Calculated properties

| compound | symmetry | case | measured | method | remark | result |
|---|---|---|---|---|---|---|
| Hf2Ta2InGa | P2/c, monoclinic | superlattice, 2/2 stacking | - | PET-OMat-S (machine-learned potential) | - | bulk modulus K 128 GPa |
| La2NiCuAs2 | P-6m2, hexagonal | - | - | HSE06 | - | elastic Debye temperature θD 316.2 K |
| 3R-niobium diselenide | - | - | volume 21.62 Å³/atom (diffraction) | LDA | - | average volume per atom 20.9 Å3/atom |
| NpO2F2 | - | sheet, two layers, parallel, O over O | - | BEEF-vdW | - | conduction band minimum below the vacuum level 7.55 eV |
| Nb2NiPt | Pmm2 | 1 + 1 superlattice | - | TM | - | average volume per atom 15.1 Å3/atom |
| AuAlSn | P42/mmc, tetragonal | superlattice, 1/1 stacking | - | r²SCAN | - | elastic Debye temperature θD 174.5 K |
| ordered Mg0.5Cd0.5At2 | P2221, orthorhombic | superlattice, 2/2 stacking | - | PET-MAD-S 1.6 (machine-learned potential) | doubtful: it relaxed to a cell whose proportions differ from the given one's by over 8% | average volume per atom 44.2 Å3/atom |
| C15 ZrV2 | Fd-3m, cubic | - | band gap 0 eV (a metal, no gap) | GGA-PBEsol | - | calculated bandgap energy 0.00 eV |
| Fe3Pt4Ni | I4/mmm, tetragonal | - | - | EAM (force field) | - | elastic stiffness constant C44 87.64 GPa; maximum phonon frequency at Γ (simulation cell) 236.9 cm-1; νH 0.380; longitudinal sound velocity vl (polycrystalline) 4.175 km/s; polycrystalline shear wave velocity 1.835 km/s; elastic Debye temperature θD 263.8 K |
| W3Au | Pm-3n, cubic | - | - | LDA | doubtful: it includes the strain energy of another functional's geometry | formation energy 0.32 eV per atom |
| Ge2BiAsSe2 | P21/m, monoclinic | superlattice, 2/2 stacking | - | rev-vdW-DF2 | - | formation energy -0.05 eV per atom |
| Pd6SeS | Amm2 | 1 + 1 superlattice | - | HISS | - | calculated bandgap energy 0.00 eV |
| Nb10CuAg | Cmmm, orthorhombic | superlattice, 2/2 stacking | - | r²SCAN | - | DOS near EF (about ±0.4 eV) 0.965 states/eV per atom |
| Ti4CO2N | P4/mmm | 1 + 1 superlattice | - | SevenNet-0 (machine-learned potential) | - | bulk modulus K 215 GPa |
| americium oxychloride | P4/nmm, tetragonal | - | - | LDA+U | - | largest local spin magnetic moment μ_spin 6.097 Bohr magnetons |
| La2Pd2Cu | Cmmm, orthorhombic | - | - | GGA-PBEsol | - | average volume per atom 22.3 Å3/atom |
| Pb3SnSe4 | Pmm2, orthorhombic | - | - | r²SCAN | - | average volume per atom 29.2 Å3/atom |
| LaIr2AsSi | I4mm, tetragonal | - | - | HSE12s+SOC | - | calculated bandgap energy 0.00 eV |
| CaYSeS | P4/mmm, tetragonal | superlattice, 3/3 stacking | - | r²SCAN | - | formation energy -2.25 eV per atom |
| CrNi3 | P4/mmm, tetragonal | - | - | vdW-DF-cx | - | DOS near EF (about ±0.4 eV) 1.485 states/eV per atom |
| PdPtSi | P4/nmm | - | - | r²SCAN | - | formation energy -0.66 eV per atom |
| BaSrAu2Si2 | P-6m2 | 4 + 4 superlattice | - | MS-PBEl | doubtful: it includes the strain energy of another functional's geometry | formation energy -0.61 eV per atom |
| SrCdBiH | P4/nmm | - | - | PBEsol+D3(BJ) | - | formation energy -0.58 eV per atom |
| Ag2SnAs2 | P-3m1 | - | - | GGA-PBEsol | - | calculated bandgap energy 0.00 eV |
| LiHg2InS4 | I-4, tetragonal | - | - | rSCAN | - | average volume per atom 24.2 Å3/atom |
| Cr2Fe4CoRu | P-4m2, tetragonal | superlattice, 1/1 stacking | - | GGA-PBEsol | doubtful: the cells may be in different spin or electronic states, so their differences needn't come from the stated change | average volume per atom 10.9 Å3/atom |
| Hf3Zr3CN | P312 | 2 + 2 superlattice | - | PET-OMAD-S (machine-learned potential) | - | Voigt–Reuss–Hill shear modulus 64.57 GPa; Young's modulus (Voigt–Reuss–Hill average) 165.7 GPa; elastic stiffness constant C11 210.0 GPa; elastic stiffness constant C12 88.51 GPa; elastic stiffness constant C13 81.03 GPa; elastic stiffness constant C33 222.3 GPa |
| Cr2TiTe2Se2 | Cm | 1 + 1 superlattice | - | r²SCAN | - | calculated bandgap energy 0.00 eV |
| Ti2Al3Pt3 | R-3m, rhombohedral | superlattice, 2/2 stacking | - | EAM (force field) | - | average volume per atom 16.0 Å3/atom |
| MnFeCo | Cmmm, orthorhombic | superlattice, 1/1 stacking | - | MEAM (force field) | - | bulk modulus K 183 GPa |
| SnHgSe2 | - | 2D form, two monolayers in the same orientation, selenium above selenium | - | HISS | doubtful | ionization energy 4.44 eV |
| Sr3CaCuAgSb2 | Pmm2, orthorhombic | superlattice, 1/1 stacking | - | HSE06 | - | calculated bandgap energy 0.17 eV |